trigonal CaMg2Bi2 (P-3m1), +0.5% biaxial strain in the (0001) plane by PBE+D3(BJ) → lowest optical phonon at the zone centre (negative if imaginary) 61.62 cm⁻¹
GaTe, 2D form by GGA-PBE → ionization energy 5.30 eV
BAl3N4 (Pmm2) by PET-MAD-S 1.6 (machine-learned potential) → lowest optical phonon at the zone centre (negative if imaginary) 233.1 cm⁻¹
tetragonal CsMnAs (P4/nmm) by PET-OMat-S (machine-learned potential) → volume 35.5 Å³/atom
CTi3O8 (R3m) by MACE-MPA-0 (machine-learned potential) → volume 20.1 Å³/atom
orthorhombic ordered W0.75Mo0.25Se1.5Te0.5 (Pmm2) by LDA → hole mass (harmonic mean over directions) 0.983 m_e
tetragonal ordered Ba0.5Ca0.5ZrO3 (I-42m) by MS2 → formation energy -3.46 eV/atom
ZrPt3Si4 (Pm), -1.5% biaxial strain in the (001) plane by GGA-PBEsol → density of states within about 0.2 eV of the Fermi level 0.516 states/eV per atom, energy relative to the unstrained cell 3.830 meV/atom, mean in-plane stress, positive in tension -2.611 GPa
rhombohedral VGe2Sb (R3m) by LDA → density of states within about 0.2 eV of the Fermi level 0.821 states/eV per atom, mean Fermi velocity 2.376 10⁵ m/s
orthorhombic ordered AlAs0.6Sb0.4 (Imm2) by GGA-PBEsol → computed band gap 0.75 eV
rhombohedral SnZnO2 (R3m) by MACE-MPA-0 (machine-learned potential) → elastic constant C11 104.9 GPa, elastic constant C12 58.93 GPa, elastic constant C13 -3.79 GPa, elastic constant C33 8.28 GPa, elastic constant C44 -6.09 GPa
La2TiFeO6 (R-3) by MACE-MPA-0 (machine-learned potential) (remark: without LO-TO splitting) → highest zone-center phonon frequency 623 cm-1
NdAlGe (I41md) by GGA-PBE → computed band gap 0.00 eV
paraelectric SbSI, -1.2% uniaxial strain along [010] by LDA → hole mass (harmonic mean over directions) 0.456 m_e, energy relative to the unstrained cell 0.710 meV/atom, uniaxial stress, positive in tension -0.678 GPa
monoclinic Ti2PtPdSi4 (Pm), +2% uniaxial strain along [010] by optB88-vdW → computed band gap 0.00 eV
NaCl by r²SCAN+D3(BJ)-ATM → static dielectric constant 5.3; vs observed: static permittivity = 5.9
triclinic ordered ZnTe0.5S0.25Se0.25 (P1) by GGA-PBEsol → volume 24.1 Å³/atom
hcp Cu, +3% biaxial strain in the (11-20) plane by MACE-MPA-0 (machine-learned potential) (remark: without LO-TO splitting) → highest zone-center phonon frequency 205 cm-1
Mg2Br3I (P3m1), +3% uniaxial strain along [11-20] by PBE+D3(BJ) (remark: without LO-TO splitting) → highest zone-center phonon frequency 316 cm-1
hexagonal NbSTe (P6_3mc) by SCAN → computed band gap 0.00 eV
rhombohedral ordered AlTe0.5Se0.5 (R3m) by LDA → mean electron effective mass 0.34 m_e
trigonal ordered Mg0.25Cd0.5Zn0.25O (P3m1) by SevenNet-0 (machine-learned potential) → volume 14.6 Å³/atom
monoclinic PtNiGe (Pm) by PET-OMat-S (machine-learned potential) (remark: without LO-TO splitting) → highest zone-center phonon frequency 294 cm-1
diamond cubic Sn by GGA-PBEsol → Poisson's ratio (Hill average) 0.279, Vickers hardness (empirical estimate) 3.282 GPa, longitudinal speed of sound in a polycrystal 3.550 km/s, transverse speed of sound in a polycrystal 1.967 km/s, elastic Debye temperature 199.3 K; vs observed: Debye temperature = 210 K (gray, calorimetric, low-temperature limit); Sn (I41/amd): longitudinal speed of sound = 3.3 km/s (isotropic), transverse speed of sound = 1.67 km/s (293 K, isotropic solid); Sn (bct, I41/amd): Vickers hardness = 5 kgf/mm² (annealed); Sn (tetragonal, I41/amd): Poisson's ratio = 0.33 (298 K)